[DFT-LDA] wurtzite CdTe (space group P63mc), -1% biaxial strain in the (0001) plane: calculated smallest direct gap = 0.726 eV; vs experiment: CdTe (wurtzite, P63mc): band gap = 1.53 eV (nanostructure, micro-photoluminescence)
[GGA-PBEsol] Cd7HgSe8 (cadmium mercury selenide) (space group Cm): electron effective mass m* = 0.04 m₀
[GGA-PBEsol] ZrGeO4 (space group I-4m2), P = 6 GPa (remark: without LO-TO splitting): highest-frequency Γ mode without LO–TO splitting = 754 cm-1; vs experiment: ZrGeO4 (I41/a) at ambient pressure: highest zone-centre phonon = 802 cm⁻¹ (powder, Raman spectroscopy)
[GGA-PBEsol] BaSnP2O8 (space group C2/m), uniaxially strained by +2.4% along [001]: V/N = 14.3 Å3/atom; vs experiment: unstrained BaSnP2O8 (C2/m): volume = 14.13 Å³/atom (293 K, diffraction)
[GGA-PBE] FeZn5O6 (iron zinc oxide) (space group Cm): net magnetization = 0.35 μB/atom
[GGA-PBEsol] GeSiO4 (space group C2/m), P = 3 GPa: V/N = 8.5 Å3/atom
[GGA-PBEsol] MgZr2N3Cl (space group P4/mmm): elastic stiffness c44 = 28.28 GPa, Voigt-Reuss-Hill Poisson ratio ν_VRH = 0.303
[MACE-MPA-0 (machine-learned potential)] BaCaHf2O6 (barium calcium hafnium oxide) (space group I4mm) (remark: without LO-TO splitting): highest-frequency Γ mode without LO–TO splitting = 796 cm-1
[GGA-PBEsol] LaPb3 intermetallic (space group Pm-3m): average DOS within approximately ±0.2 eV of the Fermi level = 0.667 states/eV per atom, polycrystalline shear modulus in the Voigt-Reuss-Hill approximation = 23.99 GPa, Young's modulus E in the Hill approximation = 62.86 GPa, elastic stiffness c11 = 76.24 GPa, elastic stiffness c12 = 44.66 GPa, elastic stiffness c44 = 31.75 GPa
[DFT-LDA] Hf2ZrTiS8 (space group P-42m) (remark: doubtful): electron effective mass m* = 0.22 m₀
[DFT-LDA] AuO2 (space group Fmmm), started as Fmmm (form 1): calculated band-gap energy = 0.00 eV
[GGA-PBEsol] PbSiO4 (space group I-4) (remark: doubtful): directionally averaged hole effective mass (harmonic mean) = 4.557 m₀
[GGA-PBE] γ-P3N5 (space group Imm2): formation enthalpy = -0.19 eV per atom; vs experiment: P3N5 (phase not stated): formation enthalpy = -71.4 kcal/mol (298 K)
[r²SCAN] L12 FePt3 (remark: not the ground state): net magnetization = 1.16 μB/atom; vs experiment: FePt3 (disordered, Fm-3m): saturation moment per atom = 1 μB (disordered by plastic deformation, 24.9 at.% Fe)
[MACE-MPA-0 (machine-learned potential)] BaPb2Zr3O9 (space group Amm2): V/N = 15.3 Å3/atom
[r2SCAN+rVV10] Ba2TiSnO6 (barium titanium tin oxide) (space group P4/mmm), uniaxially strained by +1% along [001]: calculated smallest direct gap = 3.229 eV